Co2V2O5(SeO3)2 (P21/m): calculated and measured properties

### Volume
| source | value | notes |
|---|---|---|
| r2SCAN+U | 13.05 Å³/atom | calculated |
| lab | 13.02 Å³/atom | 292 K, diffraction |